ordered In0.6Al0.4As0.2Sb0.8 (C2, no. 5) was studied in r2SCAN, where its lattice constant a equals 6.303 Å, its lattice constant b equals 31.55 Å and its lattice constant c equals 4.447 Å.
Within r2SCAN, the (110) surface of CoGaGeRu (F-43m, no. 216) (d_slab = 6.2 Å) is found to have a mean distance to the nearest neighbour of 2.481 Å, a distance between the film's outermost nuclei of 4.604 Å and a shortest distance between two atoms of 2.411 Å.
TiVSn2S8 (P2/m) was studied in LDA, where its calculated band gap equals 0.00 eV.
Lu5ScAl2N (I4mm) was studied in PBEsol, where its bulk modulus equals 76 GPa.
Within HSE06, CdCl6KSb (P312, no. 149) is found to have a calculated widest gap near the Fermi level of 4.281 eV and a calculated gap between filled and empty levels of 4.281 eV.
Within r2SCAN, Ta8Ni3Pt (P422) is found to have a density of states within about 0.4 eV of the Fermi level of 0.795 states/eV per atom, a shear modulus (Hill average) of 103.4 GPa, a Young's modulus (Hill average) of 270.6 GPa, an energy of mixing from Ta2Ni and Ta2Pt in the I4/mcm structure of -5.375 meV/atom, a Poisson's ratio (Hill average) of 0.309 and a longitudinal speed of sound in a polycrystal of 4.873 km/s.
Within LDA, CaO4SnZn2 (Pmm2, no. 25) is found to have a calculated band gap of 1.28 eV.
Within LDA, Hf substituting for La (site 2 of 2) in La2W2O9 (P-1) (1 in 4) is found to have a net spin moment of the cell of 0.999 μB and a largest spin moment on one atom of 0.446 μB.
CrS6Ta2 (C2/m, no. 12) was studied in r²SCAN+D3(BJ), where its density of states within about 0.2 eV of the Fermi level equals 0.263 states/eV per atom, its spin polarisation near the Fermi level equals -47.89 % and its largest spin moment on one atom equals 2.649 μB.
The point defect Cl_{Te} in chalcopyrite AgAlTe2 (site fraction 1/16) was studied in HSE06 (remark: doubtful: it includes the strain energy of another functional's geometry), where its substitution energy equals 1.00 eV.
A 2D slab of AsSe2 (C2/m, no. 12) (5-layer stack) was studied in rVV10, where its hole mass (harmonic mean over directions) equals 0.349 m_e.
Within TPSSh, BaCd2Rb2S2Se2 (Cm, no. 8) is found to have a calculated band gap of 2.33 eV.
β′-MoO3 (P21/c) was studied in r2SCAN, where its lattice constant a equals 7.189 Å, its lattice constant b equals 7.627 Å, its lattice constant c equals 10.54 Å and its β of the conventional cell equals 132.0 °. Experiment gives MoO3 (P21/c) a = 7.425 Å (neutron powder diffraction, on the paper's own axes).
Within r2SCAN, the point defect Bi_{Ge} (4-fold site) in ordered BaCu2Sn0.5Ge1.5 (C222, no. 21) (site fraction 1/9) is found to have a substitution energy of -0.03 eV.
The point defect Au_{Pd} (site 1 of 3) in Ca6Pd5 (C2/m, no. 12) (site fraction 1/15) was studied in MACE-MPA-0 (machine-learned potential), where its substitution energy equals -0.21 eV.
Within PBEsol, a neutral Si vacancy (next to 4 Ge) in SnSi4CGe4 (I-4m2) (50-atom cell) is found to have a density of states within about 0.4 eV of the Fermi level of 0.162 states/eV per atom.
Within r2SCAN, Al3Ti (R-3m, no. 166) is found to have a density of states within about 0.4 eV of the Fermi level of 0.499 states/eV per atom.
The point defect Ti_{Nb} (site 2 of 2) in IrNb (Pmma, no. 51) (site fraction 1/12) was studied in HSE06 (remark: doubtful: the cells may differ in a second way, such as a distortion that only some of them made, so their differences needn't come from the stated change), where its density of states within about 0.4 eV of the Fermi level equals 0.383 states/eV per atom.
Within r2SCAN, the neutral point defect Sn_{Bi} in Ag2Au2BiSn (I4mm, no. 107) (30-atom supercell) is found to have a mean outward shift of the defect site's first shell of neighbours of -0.054 Å and a largest shift of a host atom of 0.107 Å.
A 2D slab of O3PdTe (P21/m, no. 11) (2-layer stack) was studied in r2SCAN, where its hole mass (harmonic mean over directions) equals 1.488 m_e.
Al2MnWO8 (Cmmm) was studied in HSE12, where its calculated widest gap near the Fermi level equals 2.285 eV, its calculated gap between filled and empty levels equals 2.285 eV and its largest spin moment on one atom equals 2.975 μB.
Within HSE06+D3, a 2D slab of Cu2S3Zr (P21/m, no. 11) (3-layer stack) is found to have an electron affinity of 4.50 eV.
Within SG4, Zr substituting for Ga in V2GaC (P63/mmc) (1 in 8) is found to have a density of states within about 0.4 eV of the Fermi level of 0.605 states/eV per atom.
Within HSE03, the (100) surface of FeGa2Y8 (C2/m, no. 12) (d_slab = 8.5 Å) is found to have a calculated band gap of 0.00 eV.